According to Stillinger-Weber (force field), ordered Hg₀.₈Zn₀.₂Se₀.₂Te₀.₈ [R3m] has a C44 of 13.77 GPa, a ν_H of 0.344, a polycrystalline P-wave velocity of 2.969 km s⁻¹, a polycrystalline shear wave velocity of 1.448 km s⁻¹ and a Debye temperature from elastic constants of 153.4 K.
According to PET-OMat-S+D3(BJ) (machine-learned potential), MgAs₂ [I4₁22] has a C44 of 21.04 GPa and a ν_H of 0.358.
According to PET-OMat-S (machine-learned potential), Hf2RuPd [P4/mmm] has a C44 of 57.86 GPa, a ν_H of 0.363, a polycrystalline P-wave velocity of 4.186 km s⁻¹, a polycrystalline shear wave velocity of 1.939 km s⁻¹ and a Debye temperature from elastic constants of 249.4 K.
According to PET-MAD-S 1.6 (machine-learned potential), Zr₃RhIn₃Ge₂ [P6̄2m] (remark: doubtful: the cell is unstable against strain in DFT) has a C44 of 57.60 GPa, a ν_H of 0.353, a polycrystalline P-wave velocity of 4.419 km s⁻¹, a polycrystalline shear wave velocity of 2.104 km s⁻¹ and a Debye temperature from elastic constants of 261.9 K.
According to PET-MAD-S 1.6 (machine-learned potential), InCuSe2 [R-3m] has a C44 of 3.80 GPa and a ν_H of 0.393. In the lab, InCuSe2 (I-42d) shows a Poisson's ratio of 0.35 (polycrystal, 295 K, from pulse-echo speeds of sound).
According to PET-OMat-S (machine-learned potential), NaSrSCl [R3m] has a C44 of 10.34 GPa, a ν_H of 0.263, a polycrystalline P-wave velocity of 4.003 km s⁻¹, a polycrystalline shear wave velocity of 2.269 km s⁻¹ and a Debye temperature from elastic constants of 250.4 K.
At the BEEF-vdW level, WMnFeAl [F4̄3m] shows a C44 of 148.3 GPa, a ν_H of 0.253, a polycrystalline P-wave velocity of 6.412 km s⁻¹, a polycrystalline shear wave velocity of 3.689 km s⁻¹ and a Debye temperature from elastic constants of 524.0 K.
According to PET-OMAD-S (machine-learned potential), LuTi₂Al₄ [I4/mmm] has a C44 of 53.45 GPa, a highest Γ-point phonon frequency of the simulation cell of 358.9 cm^-1, a ν_H of 0.251, a polycrystalline P-wave velocity of 5.594 km s⁻¹, a polycrystalline shear wave velocity of 3.226 km s⁻¹ and a Debye temperature from elastic constants of 410.5 K.
At the MACE-MPA-0 (machine-learned potential) level, TiCu₂ [P6/mmm] shows a C44 of 28.73 GPa, a ν_H of 0.347, a polycrystalline P-wave velocity of 5.476 km s⁻¹, a polycrystalline shear wave velocity of 2.647 km s⁻¹ and a Debye temperature from elastic constants of 371.4 K.
At the PET-OMat-S (machine-learned potential) level, Pd₂FeAu [P4/mmm] shows a C44 of 66.20 GPa, a ν_H of 0.359, a polycrystalline P-wave velocity of 3.972 km s⁻¹, a polycrystalline shear wave velocity of 1.865 km s⁻¹ and a Debye temperature from elastic constants of 252.1 K.
According to PBEsol, CdInAsS [R3m] has a C44 of 18.82 GPa, a ν_H of 0.328, a polycrystalline P-wave velocity of 4.086 km s⁻¹, a polycrystalline shear wave velocity of 2.065 km s⁻¹ and a Debye temperature from elastic constants of 230.9 K.
According to SevenNet-0 (machine-learned potential), Nd₂AuZnSi₂ [P6̄m2] has a C44 of 23.38 GPa, a ν_H of 0.372, a polycrystalline P-wave velocity of 3.846 km s⁻¹, a polycrystalline shear wave velocity of 1.735 km s⁻¹ and a Debye temperature from elastic constants of 208.2 K.
According to PET-MAD-S 1.6 (machine-learned potential), ordered InAs₀.₄P₀.₆ [R3m] has a C44 of 23.92 GPa, a ν_H of 0.305, an empirical Vickers hardness estimate of 4.126 GPa, a polycrystalline P-wave velocity of 4.388 km s⁻¹, a polycrystalline shear wave velocity of 2.322 km s⁻¹ and a Debye temperature from elastic constants of 258.3 K.
According to PET-OMat-S (machine-learned potential), Hf₃NbC₂Si₂ [P3m1] has a C44 of 131.4 GPa, a ν_H of 0.252, a polycrystalline P-wave velocity of 5.615 km s⁻¹, a polycrystalline shear wave velocity of 3.233 km s⁻¹ and a Debye temperature from elastic constants of 431.6 K.
At the SevenNet-0 (machine-learned potential) level, SrAgP [P6̄m2] shows a C44 of 16.09 GPa, a ν_H of 0.350, a polycrystalline P-wave velocity of 4.063 km s⁻¹, a polycrystalline shear wave velocity of 1.949 km s⁻¹ and a Debye temperature from elastic constants of 226.3 K.
According to HSE06, Sr₂Pd [I4/mmm] has a C44 of 8.99 GPa, a ν_H of 0.272, a polycrystalline P-wave velocity of 2.974 km s⁻¹, a polycrystalline shear wave velocity of 1.665 km s⁻¹ and a Debye temperature from elastic constants of 167.7 K.
At the PET-OMat-S (machine-learned potential) level, Lu₂InS [R3̄m] shows a C44 of 51.16 GPa, a ν_H of 0.273, a polycrystalline P-wave velocity of 3.747 km s⁻¹, a polycrystalline shear wave velocity of 2.092 km s⁻¹ and a Debye temperature from elastic constants of 242.7 K.
At the PBEsol level, Hg₄Be₃Se₂Te₅ [R3m] shows a C44 of 17.92 GPa, a ν_H of 0.339, a polycrystalline P-wave velocity of 3.207 km s⁻¹, a polycrystalline shear wave velocity of 1.582 km s⁻¹ and a Debye temperature from elastic constants of 175.5 K.
According to PET-OMat-S (machine-learned potential), Hf4ZrTiSn2 [I4/mmm] has a C44 of 63.15 GPa, a highest Γ-point phonon frequency of the simulation cell of 180.8 cm^-1, an enthalpy of mixing ΔH_mix from the I4/mmm end members Zr₅TiSn₂ and Hf₅TiSn₂ of 4.027 meV/atom, a ν_H of 0.362, a polycrystalline P-wave velocity of 3.700 km s⁻¹ and a polycrystalline shear wave velocity of 1.718 km s⁻¹.
At the PET-MAD-S 1.6 (machine-learned potential) level, CdY₂ScC [P4/mmm] shows a C44 of 61.95 GPa, a ν_H of 0.210, a polycrystalline P-wave velocity of 5.471 km s⁻¹, a polycrystalline shear wave velocity of 3.314 km s⁻¹ and a Debye temperature from elastic constants of 389.9 K.
According to PET-OMat-S (machine-learned potential), Hf₃Sc₂Zn [P4/mmm] has a C44 of 53.07 GPa, a ν_H of 0.301, a polycrystalline P-wave velocity of 3.833 km s⁻¹, a polycrystalline shear wave velocity of 2.046 km s⁻¹ and a Debye temperature from elastic constants of 244.7 K.
According to PET-OMat-S (machine-learned potential), ordered ZnS₀.₄Se₀.₄Te₀.₂ [I4̄m2] has a C44 of 36.80 GPa, a ν_H of 0.291, a polycrystalline P-wave velocity of 4.413 km s⁻¹, a polycrystalline shear wave velocity of 2.397 km s⁻¹ and a Debye temperature from elastic constants of 278.8 K.
According to PET-MAD-S 1.6 (machine-learned potential), Ta4WV [P4/mmm] has a C44 of 57.88 GPa, a ν_H of 0.349, a polycrystalline P-wave velocity of 3.825 km s⁻¹, a polycrystalline shear wave velocity of 1.844 km s⁻¹ and a Debye temperature from elastic constants of 240.0 K.
According to SevenNet-0 (machine-learned potential), Na₂TlInF₆ [R3] has a C44 of 11.81 GPa, a ν_H of 0.318, a polycrystalline P-wave velocity of 3.079 km s⁻¹, a polycrystalline shear wave velocity of 1.591 km s⁻¹ and a Debye temperature from elastic constants of 206.3 K.